Al$_{3}$Si (space group Pmma, #51) was studied in DFT-r2SCAN, where its density equals 2.66 g/cm³, its energy above competing phases equals 26 meV/atom, its cohesive energy equals 3.83 eV/atom and its states at Fermi level equals 0.27 per eV per atom.
Within DFT-r2SCAN, CrTaN$_{2}$ (space group R$\bar{3}$m, #166) is found to have a volume of 9.8 Å³/atom.
ordered Sn$_{0.8}$Ge$_{0.2}$S$_{2}$ (space group R$\bar{3}$m, #166) was studied in r2SCAN+rVV10, where its formation energy equals -0.36 eV/atom.
ScOBr (space group P4/nmm, #129) was studied in r2SCAN+D4, where its density equals 4.29 g/cm³ and its energy above competing phases equals 42 meV/atom.
syngenite (K$_{2}$Ca(SO$_{4}$)$_{2}$·H$_{2}$O) was studied in r2SCAN+rVV10, where its volume equals 12.8 Å³/atom. In experiments on it, the volume is 13.24 Å³/atom (diffraction).
MgFeInO$_{4}$ (space group P2/m, #10) was studied in r2SCAN+U, where its volume equals 11.8 Å³/atom.
Within DFT-r2SCAN, layered hexagonal AlN (space group P63/mmc) is found to have a formation energy of -1.52 eV/atom. In the lab, AlN (wurtzite, P63mc) shows a formation enthalpy of -318.4 kJ/mol (300 K).
Within DFT-r2SCAN, SnSbTe (space group P$\bar{3}$m1, #164) is found to have a shear modulus of 15 GPa and a Young's modulus of 36 GPa.
Within r2SCAN+U, BaCuO2 (space group Pnma) is found to have a density of 5.99 g/cm³.
CaBe$_{5}$P$_{4}$ (space group P2$_{1}$/c, #14) was studied in DFT-r2SCAN, where its shear modulus equals 68 GPa and its Young's modulus equals 161 GPa.
Within DFT-r2SCAN, Na$_{10}$Ni$_{7}$Al$_{12}$O$_{36}$ (space group C2, #5) is found to have a bulk modulus of 97 GPa.
Within DFT-PBEsol, HfN (space group R$\bar{3}$m, #166) is found to have a bulk modulus of 280 GPa. As measured, HfN (rock salt, Fm-3m) has a bulk modulus of 306 GPa (from single-crystal elastic constants).
Y$_{2}$VTe$_{5}$ (space group Pbam, #55) was studied in r2SCAN+rVV10, where its net magnetic moment equals 0.00 μB/atom.
Within r2SCAN+rVV10, V$_{2}$AlAs$_{3}$ (space group C2, #5) is found to have a computed band gap of 0.00 eV.
Within DFT-r2SCAN, MgNb2O6 (space group Pbcn) is found to have a shear modulus of 76 GPa and a Young's modulus of 195 GPa.
Within linear response in r2SCAN, alpha-MoB is found to have an electron-phonon coupling λ in r2SCAN of 0.40.